First-principles data

## CoAl3 in #194
HSE12s results
volume: 13.5 Å³/atom

## C6H5NO3 in P21/m, at 1 GPa
HSE06+D3 results
volume: 9.3 Å³/atom
measured: C6H5NO3 (P21/m) at ambient pressure: volume = 9.91 Å³/atom (125 K, diffraction)

## C26H12Cl4GaTe14 in P21/m
rVV10 results
volume: 19.2 Å³/atom

## C3H3IO2 in #64
r2SCAN+D3(BJ) results
volume: 13.3 Å³/atom
measured: volume = 13.97 Å³/atom (213 K, diffraction)

## FeCo4Ga3 in #166
MACE-MPA-0 (machine-learned potential) results
volume: 11.9 Å³/atom

## SrP3 in #12, under 1 GPa pressure
PET-OMat-S (machine-learned potential) results
volume: 21.8 Å³/atom

## HfSi3C4 in #38, Imm2 configuration, 42% heteroatomic pairs
PET-OMat-S (machine-learned potential) results
volume: 11.9 Å³/atom

## Ti5In4Ga in #123
MACE-MPA-0 (machine-learned potential) results
volume: 18.4 Å³/atom

## Pd6Te in #166
GFN1-xTB (tight binding) results
volume: 15.7 Å³/atom

## BaAl2GeO6 in #148
r2SCAN meta-GGA results
volume: 13.1 Å³/atom

## Ti5MnRh4 in P4/mmm
r2SCAN+rVV10 results
volume: 14.2 Å³/atom

## SnGeSeTe in #160, uniaxial strain ε = +1% along [0001]
DFT-LDA results
volume: 26.0 Å³/atom

## BaAg2HfSe4 in #23
HSE06 hybrid DFT results
volume: 28.7 Å³/atom

## InGa6As6Sb in #160
DFT-LDA results
volume: 23.6 Å³/atom

## Co2AgS4 in #227
r2SCAN meta-GGA results
volume: 16.3 Å³/atom

## Sr2CaRuO6 in #87, -1.6% (001) biaxial strain
DFT-LDA results
volume: 12.6 Å³/atom

## Se in #15, -0.5% (001) biaxial strain
r2SCAN+D3(BJ) results
volume: 29.2 Å³/atom
measured: unstrained Se (P21/c): volume = 29.81 Å³/atom (299 K, diffraction)

## Mg2CdHgSe4 in I-42m
HSEsol results
volume: 26.9 Å³/atom

## Ti2NbCu3 in #38
DFT (PBEsol) results
volume: 14.2 Å³/atom

## CsRbPdSe2 in Imm2
HSE06 hybrid DFT results
volume: 31.4 Å³/atom

## Pd8Se7S in #1, under 1.5 GPa pressure
DFT (PBEsol) results
volume: 18.9 Å³/atom

## Ti2Pd2GaSb in #40, under 10 GPa pressure
r2SCAN meta-GGA results
volume: 17.4 Å³/atom

## Fe6AlGaSi4 in P6/mmm
r2SCAN+rVV10 results
volume: 13.3 Å³/atom

## Pb3SnHgSe5 in R3m
DFT-LDA results
volume: 26.4 Å³/atom

## Ga2PAs in #166
GFN1-xTB (tight binding) results
volume: 24.4 Å³/atom

## Mo2RhNi in #123
DFT (PBEsol) results
volume: 13.5 Å³/atom

## La4ZnCdAs8 in I-42m, +1% uniaxial strain along [100]
PET-OMat-S (machine-learned potential) results
volume: 25.1 Å³/atom

## CO2 in Pbcn
HSE06+D3 results
volume: 15.8 Å³/atom
measured: CO2 (Pa-3): volume = 14.82 Å³/atom (150 K, diffraction)

## TaW2S2Se4 in #156, under 4 GPa pressure
HSE06+D3(BJ) results
volume: 18.2 Å³/atom

## Cu3NbO4 in I-42m
MACE-MPA-0+D3(BJ) (machine-learned potential) results
volume: 12.5 Å³/atom

## Al5Ga3Sb4As4 in #8
PET-MAD-S 1.6 (machine-learned potential) results
volume: 26.4 Å³/atom

## GeSiO4 in P-421m, +1.6% biaxial strain in the (100) plane
rigid-ion Morse (force field) results
volume: 9.0 Å³/atom